Computed values

r2SCAN gives tetragonal TiCo$_2$Ir in P4/mmm a sizes of spin moments (with spin-orbit coupling, Ti) of 0.44 μB, a sizes of spin moments (with spin-orbit coupling, Co) of 1.66 μB, a sizes of spin moments (with spin-orbit coupling, Ir) of 0.24 μB and a net spin moment (with spin-orbit coupling) of 2.78 μB per formula unit.
r²SCAN+rVV10 gives K₃TbCl₆ in P2₁/c a nearest neighbours (Tb–Cl) of 2.64 Å and a nearest neighbours (K–Cl) of 3.02 Å.
r²SCAN+rVV10 predicts that monoclinic Ge$_2$SbTe$_4$ in C2/m has a colour CIELAB (L*) of 81, a colour CIELAB (a*) of -2, a colour CIELAB (b*) of -2 and a colour CIELAB (C*) of 3.
r2SCAN predicts that RbLi₂(BH₄)₃ in P6₂22 has a distance to the next valence band of 0.00 eV.
r2SCAN gives rhombohedral Na$_2$Pd$_3$Si in R$\bar{3}$m a plasma frequency of 4.69 eV, a rms Fermi velocity of 6.17 ×10⁵ m/s, a resistivity times mean free path of 15.2 ×10⁻¹⁶ Ω m², a lowest plasma frequency of 4.02 eV, a highest plasma frequency of 5.81 eV and a resistivity times mean free path along best axis of 10.6 ×10⁻¹⁶ Ω m².
r2SCAN predicts that Y2MgAu3 in P-3m1 has an interband ε2 (3 eV) of 8.2 and an interband ε2 (5 eV) of 5.6.
r2SCAN gives tetragonal Ca$_2$MgPt$_4$Si$_3$ in P$\bar{4}$m2 a states at the Fermi level per eV per atom of its element (Ca 3d) of 0.40, a states at the Fermi level per eV per atom of its element (Pt 5d) of 0.36 and a states at the Fermi level per eV per atom of its element (Si 3p) of 0.58.
r²SCAN+U gives triclinic FeTiF$_6$ in P$\bar{1}$ a largest spin moment within a sphere of 3.48 μB.
HSE06 gives rhombohedral germanium monoarsenide (GeAs) in R$\bar{3}$m a calculated band gap of 0.00 eV. Experimentally, GeAs (monoclinic layered, C2/m) has a band gap of 0.8 eV (single crystal, 77 K, scanning tunnelling spectroscopy).
r2SCAN predicts that orthorhombic Ni$_4$GeSb in Cmcm has a nearest neighbours (Ni–Ge) of 2.36 Å, a nearest neighbours (Ni–Ni) of 2.44 Å and a nearest neighbours (Ni–Sb) of 2.56 Å.
r2SCAN gives triclinic Co$_4$Ni$_7$Pt in P$\bar{1}$ an elastic constant (C11) of 404 GPa, an elastic constant (C12) of 159 GPa, an elastic constant (C13) of 113 GPa, an elastic constant (C22) of 376 GPa, an elastic constant (C23) of 132 GPa and an elastic constant (C33) of 417 GPa.
r2SCAN predicts that tetragonal Sm$_{10}$Au$_3$As$_8$O$_{10}$ in I4/m has an elastic constant (C16) of -8.6 GPa.
r2SCAN predicts that orthorhombic Co$_2$PdP in Cmcm has a log moment slope with log volume of 0.83 and a hydrostatic bulk modulus of 191 GPa.
r2SCAN gives Ir2Ga13 in P-1 a nearest neighbours (Ir–Ga) of 2.46 Å and a nearest neighbours (Ga–Ga) of 2.53 Å.
r2SCAN predicts that BaAgAu2Ga2 in P-3m1 has a field gradient Vzz (Ga) of 4.44 ×10²¹ V/m², a field gradient's asymmetry (Ga) of 0.00, a quadrupole coupling size (Ga) of 18.4 MHz and a highest NQR line (Ga) of 9.18 MHz.
r2SCAN predicts that orthorhombic Sr$_2$MgHfS$_5$ in Cmc2$_1$ has a formation energy of -2.04 eV per atom.
r²SCAN with spin–orbit coupling predicts that rhombohedral Rb$_2$Th(BO$_3$)$_2$ in R$\bar{3}$m has a valence spin splitting of 0.00 meV, a valence spin splitting coefficient α of 0.00 eV Å, a conduction spin splitting of 0.00 meV and a conduction spin splitting coefficient α of 0.00 eV Å.
r2SCAN gives monoclinic Y$_6$BiSe$_3$S$_2$ in C2/m a volume of 24.3 Å³ per atom.
r2SCAN gives V2RhIr3 in Cmmm a unscreened plasma energy of free electrons of 4.54 eV, a least unscreened plasma energy over polarisations of 3.93 eV, a lowest plasmon of 12.47 eV, a sunlight absorbed by an opaque piece of 32 %, a daylight through a 10 nm film of 8 % and a width of hyperbolic range of 0.00 eV.
r2SCAN gives rhombohedral Ba$_2$CaZn$_3$F$_{12}$ in R$\bar{3}$m a field gradient Vzz (Ba) of -1.34 ×10²¹ V/m², a field gradient's asymmetry (Ba) of 0.00, a quadrupole coupling size (Ba) of 7.64 MHz, a highest NQR line (Ba) of 3.82 MHz, a field gradient Vzz (Ca) of 4.27 ×10²¹ V/m² and a field gradient's asymmetry (Ca) of 0.00.
r2SCAN predicts that Ba2AgIn4Ga3 in P-4m2 has a mean Bader charge (Ba) of 1.24 e, a mean Bader charge (Ag) of -0.54 e, a mean Bader charge (In) of -0.15 e and a mean Bader charge (Ga) of -0.45 e.
r²SCAN+rVV10 predicts that cubic Cs$_2$AgScCl$_6$ in Fm$\bar{3}$m has a band centre from the valence band top (filled shells, Cl 3p) of -2.14 eV.
r²SCAN+rVV10 gives RbNaSe3 in Cmc21 a calculated least direct gap of 1.31 eV.
r2SCAN predicts that monoclinic RbNaTlF$_3$ in P2$_1$/m has a distance to the next valence band of 0.00 eV.